Calculated properties

| compound | space group | case | functional | remark | result | expt. |
|---|---|---|---|---|---|---|
| SnSSe | - | 2D sheet | r²SCAN | doubtful | ionization energy 6.60 eV | - |
| W2MoSi6 | C222 | +2.4% biaxial strain in the (100) plane, other dimensions held | GGA-PBEsol | - | mean distance to the closest neighbouring atom 2.605 Å; min. Si–1NN distance 2.599 Å; distance from silicon to the furthest atom in its first coordination sphere 2.738 Å | - |
| CdMnTe2 | Cm, no. 8 | - | GGA-PBEsol | - | min. Cd–1NN distance 2.780 Å; distance from cadmium to the furthest atom in its first coordination sphere 2.801 Å | - |
| Cs6AuCuO2 | P-6m2, no. 187 | +1% (0001) biaxial strain, out-of-plane dimension fixed | GGA-PBEsol | - | mean distance to the closest neighbouring atom 2.993 Å; min. Cs–1NN distance 2.764 Å; distance from cesium to the furthest atom in its first coordination sphere 2.764 Å | - |
| Ta3VN4O4 | Cm, no. 8 | uniaxial strain ε = +3% along [010] | GGA-PBE | - | V/N 13.4 Å^3/atom | - |
| beta-AgAlO2 | - | (010) plane strained biaxially by -1.2% | WC | - | V/N 12.5 Å^3/atom | unstrained AgAlO2 (Pna21): volume 12.73 Å³/atom (diffraction) |
| ReO3-type WO3 | - | (001) plane strained biaxially by +1.5% | PET-OMat-S (machine-learned potential) | - | strain energy Es 11.97 meV/atom; average in-plane normal stress (+ tensile, − compressive) 8.716 GPa | - |
| Ta2ZnGe | Pmmm | - | GGA-PBE | - | calculated band gap 0.00 eV | - |
| Ni3Ag3Sn2 | Pm, no. 6 | - | GGA-PBE | - | ρ 9.491 g/cc; mean distance to the closest neighbouring atom 2.640 Å; lattice constant a 5.563 Å; length of lattice vector b 4.349 Å; c-axis length 5.593 Å; lattice angle β of the conventional cell 107.6 degrees | - |
| MgCdPb2O4 | Pm, no. 6 | [001]–[010] shear strain: +5.4% | HSE06@PBE | - | calculated band gap 2.95 eV | - |
| Cd4Cr2O7 | P6_3/mmc, no. 194 | - | r²SCAN | - | maximum site-projected spin moment 3.060 Bohr magnetons | - |
| CsCl-type CsF | - | - | GGA-PBEsol | - | ρ 5.477 g/cc; mean distance to the closest neighbouring atom 3.104 Å; lattice constant a 3.585 Å; ⟨dNN⟩ (F site, 8-fold coordination) 3.104 Å | CsF (Fm-3m): density 4.64 g/cm³ (single crystal) |
| Pb3In2O6 | I4/mmm | - | SevenNet-l3i5 (machine-learned potential) | - | frequency of the lowest Γ-point optical mode (negative values denote imaginary frequencies) -137.7 cm^-1 | - |
| GaAl5As6 | Pmm2 | -1% uniaxial strain along [010] | DFT-LDA | doubtful | effective mass of electrons 0.32 m_0 | - |
| BaSrTi2O6 | Pmm2, no. 25 | uniaxial [001] strain of +2.4%, laterally clamped | GGA-PBEsol | - | calculated Eg^dir 2.350 eV | BaSrTi2O6 (alloy, Pm-3m): smallest direct gap 3.96 eV (film, optical transmittance) |
| CdCoSe2 | Cm | - | GGA-PBEsol | - | ρ 5.904 g/cc; mean distance to the closest neighbouring atom 2.399 Å; lattice constant a 6.840 Å; length of lattice vector b 3.980 Å; c-axis length 6.804 Å; lattice angle β of the conventional cell 90.09 degrees | - |
| wurtzite SiC | - | - | GW (G0W0@LDA) | - | calculated band gap 3.21 eV | band gap 3.2 eV (2H) |
| InCuH2O2 | P-4m2, no. 115 | at p = 6 GPa | GGA-PBE | - | lattice constant a 4.739 Å; c-axis length 2.784 Å; ρ 5.639 g/cc; mean distance to the closest neighbouring atom 1.449 Å; min. In–1NN distance 2.376 Å; distance from indium to the furthest atom in its first coordination sphere 2.871 Å | - |
| Ga2SbAs | P-4m2, no. 115 | - | r²SCAN | - | calculated Eg^dir 0.393 eV | GaAs0.5Sb0.5 (alloy, F-43m): band gap 0.81 eV |
| MnTi3O4F6 | Fm-3m | - | r²SCAN | - | maximum site-projected spin moment 4.640 Bohr magnetons | - |
| GaAl2PAs2 | P3m1, no. 156 | uniaxial strain ε = +1% along [0001] | GGA-PBEsol | doubtful | static dielectric constant ε0 12.4 | - |
| Ag2CoSn | Fm-3m | - | r²SCAN | doubtful | near-Fermi-level density of states (DOS, window half-width ≈ 0.2 eV) 1.284 states/eV per atom; mean Fermi velocity ⟨vF⟩ 2.253 10⁵ m/s; spin polarization near EF -80.61 % | - |
| InGa2AlP4 | Cm | +4.5% shear strain between [010] and [001] | GGA-PBEsol | - | mean distance to the closest neighbouring atom 2.371 Å; min. Al–1NN distance 2.341 Å; distance from aluminum to the furthest atom in its first coordination sphere 2.411 Å | - |
| KMnGeO4 | P21 | - | PBE+U | - | maximum site-projected spin moment 3.780 Bohr magnetons | - |
| TaHfN | P4/nmm, no. 129 | - | PBE+SOC | - | near-Fermi-level density of states (DOS, window half-width ≈ 0.2 eV) 0.461 states/eV per atom | - |
| Ba2ZrPbO6 | P4/mmm, no. 123 | - | GGA-PBEsol | - | bulk modulus B0 141 GPa | - |
| Cu2InAlO4 | P2/m, no. 10 | - | PBE+U | doubtful | reciprocal of the direction-averaged inverse hole effective mass 1.276 m_0 | - |
| cubic BP | - | (001) plane strained biaxially by +2.25% | GW (G0W0@PBEsol) | - | calculated band gap 1.50 eV | unstrained BP (zinc blende, F-43m): band gap 2.0 eV |
| tetragonal BaTiO3 | P4mm, no. 99 | (001) plane strained biaxially by -1% | GGA-PBEsol | - | frequency of the lowest Γ-point optical mode (negative values denote imaginary frequencies) 86.18 cm^-1; mean high-frequency relative permittivity 6.076; long-wavelength index of refraction (isotropic average) 2.465; ne − no -0.187 | unstrained BaTiO3 (P4mm): electronic permittivity 5.8 (from n squared), size of the birefringence 0.097 (single crystal, at 450 nm); unstrained BaTiO3 (perovskite, P4mm): refractive index 2.4 |
| MgZn4O5 | P3m1, no. 156 | P3m1 atomic arrangement with 10% mixed pairs | rigid-ion Morse (force field) | - | V/N 11.7 Å^3/atom | - |
| Ti4Co7Ge3Si3 | R3m | -2% biaxial strain in the (0001) plane | PET-OMat-S (machine-learned potential) | - | V/N 12.4 Å^3/atom | - |
| TiTaNbRu3 | Pmm2 | - | GGA-PBEsol | - | lattice constant a 3.049 Å; length of lattice vector b 6.095 Å; c-axis length 9.713 Å; ρ 11.50 g/cc; mean distance to the closest neighbouring atom 2.654 Å; min. Ta–1NN distance 2.643 Å | - |